We ran DFT-r2SCAN on Cd5S2Te3 (space group I-4m2) and found that its lowest ω_opt(Γ) (< 0 if imaginary) is 29.57 cm-1.
We ran DFT-r2SCAN on rhombohedral NiGeF₆ (space group R3̄, #148) and found that its lowest ω_opt(Γ) (< 0 if imaginary) is 146.4 cm-1.
We ran PET-OMat-S+D3(BJ) (machine-learned potential) on monoclinic lanthanum orthoantimonate (space group C2/c, #15) (remark: doubtful) and found that its lowest ω_opt(Γ) (< 0 if imaginary) is 79.39 cm-1.
We ran DFT-PBEsol on tetragonal AgHg₂BTe₄ (space group I4̄, #82) and found that its lowest ω_opt(Γ) (< 0 if imaginary) is 19.96 cm-1.
We ran DFT-HSE06 on orthorhombic Sc₄In₂AsTe (space group Cmmm, #65) and found that its lowest ω_opt(Γ) (< 0 if imaginary) is 63.42 cm-1.
We ran DFT-PBEsol on alpha-zinc diphosphide (space group P4₃2₁2, #96) (uniaxial strain ε = -0.75% along [001]) and found that its lowest ω_opt(Γ) (< 0 if imaginary) is 57.58 cm-1, its average ε_∞ is 10.32 and its isotropically averaged refractive index n(λ → ∞) is 3.212. Measurements on unstrained ZnP2 (P41212) find a refractive index of 3.28 (single crystal, at 632.8 nm, in the basal plane, 293 K).
When ScSb2Se2S2Br (space group C2/m) (+2% uniaxial strain along [010]) is calculated with HSE06+D3(BJ), the lowest ω_opt(Γ) (< 0 if imaginary) is 50.46 cm-1.
When kesterite Cu₂ZnGeTe₄ is calculated with DFT-r2SCAN, the lowest ω_opt(Γ) (< 0 if imaginary) is 56.78 cm-1, the directionally averaged lattice thermal conductivity κ_L at 300 K is 9.480 W/mK, the in-plane (⊥ c) lattice thermal conductivity at 300 K is 9.554 W/mK, the phonon thermal conductivity along the c-axis at 300 K is 9.332 W/mK and the average lattice thermal conductivity of the isotopically pure crystal at 300 K is 9.709 W/mK. In experiments on it, the thermal conductivity is 3.8 W/(m K) (295 K, less the electrons' part, lattice part).
We ran DFT-r2SCAN on tetragonal K₂InGaS₄ (space group I4̄, #82) and found that its lowest ω_opt(Γ) (< 0 if imaginary) is 59.17 cm-1.
We ran PET-MAD-S 1.6+D3(BJ) (machine-learned potential) on rhombohedral Ca₂HgZnS₄ (space group R3m, #160) and found that its lowest ω_opt(Γ) (< 0 if imaginary) is 12.75 cm-1.
We ran DFT-PBEsol on rhombohedral TaW₄ (space group R3̄m, #166) (under biaxial strain of -1% in the (112̄0) plane) and found that its lowest ω_opt(Γ) (< 0 if imaginary) is 166.2 cm-1.
When trigonal AlAsSiSe (space group P3m1, #156) is calculated with HSE06+D3, the lowest ω_opt(Γ) (< 0 if imaginary) is 69.15 cm-1.
We ran DFT-PBEsol on tetragonal TiNbCoSi₂ (space group I4̄m2, #119) (7.5 GPa) and found that its lowest ω_opt(Γ) (< 0 if imaginary) is 67.10 cm-1.
We ran rVV10 on tetragonal MoSbBi (space group I4/mmm, #139) (2 GPa) and found that its lowest ω_opt(Γ) (< 0 if imaginary) is 15.70 cm-1.
When rhombohedral SnPbTe₂ (space group R3̄m, #166) is calculated with DFT-r2SCAN, the lowest ω_opt(Γ) (< 0 if imaginary) is -25.62 cm-1.
When hexagonal MgMoN₂ (space group P6₃/mmc, #194) (uniaxial strain ε = +1% along [0001]) is calculated with DFT-r2SCAN, the lowest ω_opt(Γ) (< 0 if imaginary) is 120.0 cm-1, the average ε_∞ is 11.08 and the isotropically averaged refractive index n(λ → ∞) is 3.329.
We ran SevenNet-l3i5 (machine-learned potential) on tetragonal AgSbF₄ (space group P4/mmm, #123) and found that its lowest ω_opt(Γ) (< 0 if imaginary) is -196.0 cm-1.
We ran SevenNet-l3i5 (machine-learned potential) on orthorhombic CsAg₂Cl₃ (space group Immm, #71) and found that its lowest ω_opt(Γ) (< 0 if imaginary) is 30.28 cm-1.
We ran PET-OMat-S (machine-learned potential) on rhombohedral Ga₅N₂AsSb₂ (space group R3m, #160) and found that its lowest ω_opt(Γ) (< 0 if imaginary) is 29.81 cm-1.
We ran DFT-r2SCAN on triclinic Na₂LiInBr₂Cl₄ (space group P1, #1) and found that its lowest ω_opt(Γ) (< 0 if imaginary) is 50.76 cm-1, its average ε_∞ is 2.728 and its isotropically averaged refractive index n(λ → ∞) is 1.651.
We ran r2SCAN+D4 on trigonal CsGaPH (space group P3m1, #156) and found that its lowest ω_opt(Γ) (< 0 if imaginary) is 73.25 cm-1, its average ε_∞ is 6.259 and its isotropically averaged refractive index n(λ → ∞) is 2.502.
When rhombohedral Cd₃Zn₄S₆Se (space group R3m, #160) is calculated with DFT-r2SCAN, the lowest ω_opt(Γ) (< 0 if imaginary) is 26.44 cm-1, the average ε_∞ is 5.641 and the isotropically averaged refractive index n(λ → ∞) is 2.375.
We ran DFT-r2SCAN on rhombohedral MgCd₅Se₆ (space group R3, #146) and found that its lowest ω_opt(Γ) (< 0 if imaginary) is 35.91 cm-1, its average ε_∞ is 5.897 and its isotropically averaged refractive index n(λ → ∞) is 2.428.
We ran DFT-PBEsol on orthorhombic CaLaNiCu (space group Amm2, #38) and found that its lowest ω_opt(Γ) (< 0 if imaginary) is 86.17 cm-1.
When tetragonal LiBeAs (space group P4/nmm, #129) (under biaxial strain of +1.5% in the (100) plane) is calculated with DFT-PBEsol, the lowest ω_opt(Γ) (< 0 if imaginary) is 112.3 cm-1, the directionally averaged lattice thermal conductivity κ_L at 300 K is 7.501 W/mK, the in-plane (⊥ c) lattice thermal conductivity at 300 K is 9.587 W/mK, the phonon thermal conductivity along the c-axis at 300 K is 3.329 W/mK and the average lattice thermal conductivity of the isotopically pure crystal at 300 K is 7.516 W/mK.
When orthorhombic CrNi₅ (space group Cmmm, #65) (using the WNi₅ cell parameters) is calculated with MACE-MPA-0 (machine-learned potential), the lowest ω_opt(Γ) (< 0 if imaginary) is 146.7 cm-1.
When monoclinic ScInN₂ (space group C2/m, #12) is calculated with PET-OMat-S (machine-learned potential), the lowest ω_opt(Γ) (< 0 if imaginary) is 120.2 cm-1, the directionally averaged lattice thermal conductivity κ_L at 300 K is 7.854 W/mK and the average lattice thermal conductivity of the isotopically pure crystal at 300 K is 7.858 W/mK.
We ran DFT-HSE06 on hexagonal Ta₂SiC (space group P6₃/mmc, #194) and found that its lowest ω_opt(Γ) (< 0 if imaginary) is 86.65 cm-1.
When tetragonal BeHg₄Se₅ (space group I4̄, #82) is calculated with DFT-r2SCAN, the lowest ω_opt(Γ) (< 0 if imaginary) is 22.96 cm-1.
We ran MACE-MPA-0 (machine-learned potential) on trigonal La₃As₂Bi (space group P3̄m1, #164) and found that its lowest ω_opt(Γ) (< 0 if imaginary) is 65.21 cm-1.
We ran PET-OMat-S (machine-learned potential) on orthorhombic Y₂Pt₂Cu (space group Immm, #71) and found that its lowest ω_opt(Γ) (< 0 if imaginary) is 68.63 cm-1.
We ran rVV10 on tetragonal V₃S₂ (space group I4/mmm, #139) and found that its lowest ω_opt(Γ) (< 0 if imaginary) is 80.70 cm-1.